First-principles data

DFT-PBEsol predicts that rhombohedral KSmO2 (space group R-3m, #166) has an E_form of -2.57 eV per atom.
DFT-HSE06 gives Zn2Si2P3As (space group C2) an E_form of -0.36 eV per atom.
r2SCANh predicts that β-beryllium monoxide has a theoretical VBM–CBM gap of 9.05 eV. Experimentally, BeO (wurtzite, P63mc) has a band gap of 10.6 eV.
GFN1-xTB (tight binding) predicts that trigonal In2AlP2As (space group P3m1, #156) ((0001)-plane biaxial strain: +0.8%) has a volume of 25.0 Å³/atom.
BLYP predicts that tetragonal Ca4BiSe2Cl (space group I4/mmm, #139) has a theoretical VBM–CBM gap of 1.31 eV.
DFT-r2SCAN gives rhombohedral ordered HfGa0.5Al1.5 (space group R-3m, #166) (remark: doubtful) a DOS within ~0.2 eV of EF of 0.255 states/eV per atom.
DFT-PBEsol gives CoAg2 (space group I4/mmm) (remark: without LO-TO splitting) a highest optical phonon frequency at Γ of 212 1/cm.
DFT-PBEsol predicts that cubic Zr4Rh4SbAs3 (space group P-43m, #215) (ε_[001] = -1.5%, uniaxial) (remark: doubtful) has an electron effective mass of 0.32 m0.
DFT-PBEsol gives ErHf2Ga4 (space group I4/mmm) a magnetic moment per atom of 0.37 Bohr magnetons per atom.
DFT-HSE06 predicts that monoclinic PtVMoSe6 (space group Cm, #8) has a theoretical VBM–CBM gap of 0.00 eV.
DFT-PBEsol gives orthorhombic KCNSe (space group Pbcm, #57) a volume of 22.1 Å³/atom.
r2SCAN+D3(BJ) gives C8H10N2 (space group P21/c) a theoretical VBM–CBM gap of 6.50 eV.
DFT-r2SCAN gives triclinic Ag2AlGaSSe3 (space group P1, #1) an a of 5.880 Å, a b-axis lattice constant of 5.995 Å, a c of 6.820 Å, a calculated density of 5.081 g cm⁻³ and a ⟨dNN⟩ of 2.386 Å.
DFT-r2SCAN gives rhombohedral Cr3W3Ge2 (space group R32, #155) a volume of 13.6 Å³/atom.
WC predicts that fcc cobalt metal (tetrahedral spin order) has a magnetic moment per atom of 0.00 Bohr magnetons per atom. As measured, Co (close-packed cubic, Fm-3m) has a saturation moment per atom of 1.7 μB.
PBEsol+DMFT predicts that BaSrRh2O6 (space group P3m1) has a largest long-lived d-shell local moment in the paramagnetic state of 0.298 Bohr magnetons, a maximum instantaneous local moment of a d shell of 1.381 Bohr magnetons and a quasiparticle mass enhancement 1/Z of 1.218.